Calculated properties

Q: What does r²SCAN+SOC give for rhombohedral TaW<sub>2</sub>Mo<sub>2</sub> (#166)?
A: The volume is 16.2 Å³/atom.

Task: estimate the r2SCAN meta-GGA result for monoclinic ordered Na<sub>0.5</sub>Li<sub>0.5</sub>Ta<sub>0.75</sub>Nb<sub>0.25</sub>Te<sub>2</sub> (#8).
Answer: volume 24.0 Å³/atom

Q: What does PET-OMat-S (machine-learned potential) give for InAl3As4 (P3m1)?
A: The volume is 24.9 Å³/atom.

Task: estimate the HSE06+D3(BJ) result for rhombohedral BiBr<sub>3</sub> (#148).
Answer: volume 33.8 Å³/atom
Experiment gives BiBr3 (C2/m) a volume of 36.37 Å³/atom (diffraction).

Task: estimate the r2SCAN meta-GGA result for monoclinic Co<sub>4</sub>PtNi<sub>8</sub> (#12).
Answer: volume 11.0 Å³/atom

Task: estimate the MACE-MPA-0 (machine-learned potential) result for Cd5SSe4 (I4/m).
Answer: volume 23.1 Å³/atom

Task: estimate the r²SCAN+SOC result for tetragonal PtAl<sub>2</sub>In<sub>2</sub>Ga (#115).
Answer: volume 20.3 Å³/atom

Task: estimate the r2SCAN meta-GGA result for monoclinic HfZrMoO<sub>6</sub> (#8).
Answer: volume 11.2 Å³/atom

Q: What does DFT (PBEsol) give for hexagonal MnCoGe (#194)?
A: The volume is 11.8 Å³/atom.

Q: What does MACE-MPA-0+D3(BJ) (machine-learned potential) give for monoclinic ordered W<sub>0.75</sub>Mo<sub>0.25</sub>S<sub>2</sub> (#6)?
A: The volume is 17.6 Å³/atom.

Task: estimate the vdW-DF3-opt1 result for orthorhombic CsSr<sub>2</sub>SbO<sub>5</sub> (#71).
Answer: volume 16.4 Å³/atom

Q: What does MACE-MPA-0 (machine-learned potential) give for BiVO4 (Pbcn)?
A: The volume is 13.7 Å³/atom.
Experimentally, it has a volume of 13.44 Å³/atom (diffraction).

Task: estimate the r2SCAN meta-GGA result for monoclinic Ta<sub>2</sub>WMo<sub>8</sub> (#12).
Answer: volume 16.0 Å³/atom

Q: What does SG4 give for tetragonal Ga<sub>2</sub>NbPO<sub>8</sub> (#81)?
A: The volume is 18.7 Å³/atom.

Task: estimate the DFT (PBEsol) result for cubic Ti<sub>4</sub>Au<sub>4</sub>AlTl<sub>3</sub> (#215).
Answer: volume 20.3 Å³/atom

Q: What does r2SCAN meta-GGA give for triclinic La<sub>2</sub>Y<sub>3</sub>PdPt (#2)?
A: The volume is 28.5 Å³/atom.